DFT (PBEsol) predicts that RuPtAgAl (P4/nmm) has a volume of 14.6 Å^3/atom.

DFT (PBEsol) gives Ni$_{3}$Pd$_{2}$Co (C2, no. 5) (under uniaxial strain of -2% in the [001] direction) a volume of 11.9 Å^3/atom.

PBEsol+D3(BJ) predicts that wurtzite InSb (P63mc) has a volume of 33.8 Å^3/atom. In experiments on InSb (F-43m), the volume is 33.98 Å³/atom (diffraction).

DFT (PBEsol) gives stannite-type SnHgCu$_{2}$Se$_{4}$ a volume of 24.2 Å^3/atom. Experiment gives it a volume of 24.25 Å³/atom (diffraction).